Simulation summary

We ran r2SCAN on intermetallic Co₄Ni₅ (I4/mmm, no. 139) and found that its maximum magnetic moment on an individual atom is 1.97 μ_B, its Js is 1.31 T, its magnitude of the spin polarization at the Fermi level is 77 % and its lowest energy among non-FM spin configurations, referenced to FM is 122 meV per magnetic atom.
We ran r²SCAN+rVV10 on YbSiBr₆ (P1̄, no. 2) (remark: the magnetic order is undecided) and found that its maximum magnetic moment on an individual atom is 0.51 μ_B, its Js is 0.02 T, its magnitude of the spin polarization at the Fermi level is 100 % and its lowest energy among non-FM spin configurations, referenced to FM is 0.0 meV per magnetic atom.
When lanthanum oxide (La₄O₅) (R3̄m, no. 166) is calculated with r2SCAN, the maximum magnetic moment on an individual atom is 0.14 μ_B, the Js is 0.01 T, the magnitude of the spin polarization at the Fermi level is 45 % and the lowest energy among non-FM spin configurations, referenced to FM is 42 meV per magnetic atom.
We ran r²SCAN+rVV10 on Ru₂O₃(SO₃) (P1̄, no. 2) and found that its maximum magnetic moment on an individual atom is 0.75 μ_B and its Js is 0.00 T.
When TcTe₂O₆ (I4cm, no. 108) is calculated with r2SCAN, the maximum magnetic moment on an individual atom is 1.35 μ_B, the Js is 0.00 T and the lowest energy among non-FM spin configurations, referenced to FM is -384.4 meV per magnetic atom.
When Cu₂O(SO₄) (C2/c, no. 15) is calculated with HSE06, the maximum magnetic moment on an individual atom is 0.75 μ_B, the Js is 0.00 T and the lowest energy among non-FM spin configurations, referenced to FM is -6 meV per magnetic atom. In experiments on Cu2O(SO4) (monoclinic dolerophanite, C2/m), the ordered moment is 0.86 μB (for Cu, 1.5 K, neutron powder diffraction). In experiments on CuS0.5O2.5 (alloy, C2/m), the saturation moment per atom is 0.0575 μB (along b, 1.5 K, neutron diffraction).
When Ca3MgFe4(CO3)10 (P1) is calculated with r²SCAN+U, the maximum magnetic moment on an individual atom is 3.95 μ_B, the Js is 0.00 T and the lowest energy among non-FM spin configurations, referenced to FM is -12 meV per magnetic atom.
We ran r²SCAN+rVV10 on chromium ruthenium oxide (CrRuO₅) (P1̄, no. 2) and found that its maximum magnetic moment on an individual atom is 0.21 μ_B, its Js is 0.00 T and its lowest energy among non-FM spin configurations, referenced to FM is -7 meV per magnetic atom.
When intermetallic Ni₂Pd₂Au (I4/mmm, no. 139) is calculated with r2SCAN, the maximum magnetic moment on an individual atom is 0.90 μ_B, the Js is 0.34 T, the magnitude of the spin polarization at the Fermi level is 47 % and the lowest energy among non-FM spin configurations, referenced to FM is 5 meV per magnetic atom.
When iron molybdenum oxide (Fe₂MoO₆) (P2₁/c, no. 14) is calculated with r²SCAN+U, the maximum magnetic moment on an individual atom is 3.86 μ_B, the Js is 0.00 T and the lowest energy among non-FM spin configurations, referenced to FM is -190 meV per magnetic atom.
When intermetallic Ti₃Mo (R3̄m, no. 166) is calculated with r2SCAN, the maximum magnetic moment on an individual atom is 1.03 μ_B, the Js is 0.40 T, the magnitude of the spin polarization at the Fermi level is 53 % and the lowest energy among non-FM spin configurations, referenced to FM is 86 meV per magnetic atom.
We ran r2SCAN on strontium manganese titanium nitride (SrMnTiN₃) (C2/m, no. 12) and found that its maximum magnetic moment on an individual atom is 3.07 μ_B, its Js is 0.00 T and its lowest energy among non-FM spin configurations, referenced to FM is -80.8 meV per magnetic atom.
We ran OFR2 on intermetallic FeCo₃ (P6̄m2, no. 187) and found that its maximum magnetic moment on an individual atom is 2.52 μ_B, its Js is 2.01 T, its magnitude of the spin polarization at the Fermi level is 70 % and its lowest energy among non-FM spin configurations, referenced to FM is 58 meV per magnetic atom.
When Sr3FeN3 (P21/c) is calculated with r2SCAN (remark: the magnetic order is undecided), the maximum magnetic moment on an individual atom is 1.76 μ_B, the Js is 0.18 T and the lowest energy among non-FM spin configurations, referenced to FM is 0.5 meV per magnetic atom.
We ran r²SCAN+rVV10 on MoOCl₂ (C2/m, no. 12) (remark: the magnetic order is undecided) and found that its maximum magnetic moment on an individual atom is 0.34 μ_B, its Js is 0.00 T, its magnitude of the spin polarization at the Fermi level is 0.00 % and its lowest energy among non-FM spin configurations, referenced to FM is -4 meV per magnetic atom.
We ran r²SCAN+rVV10 on PtGa₂SiS₆ (R3̄m, no. 166) and found that its maximum magnetic moment on an individual atom is 0.74 μ_B, its Js is 0.00 T, its magnitude of the spin polarization at the Fermi level is 0.00 % and its lowest energy among non-FM spin configurations, referenced to FM is -45 meV per magnetic atom.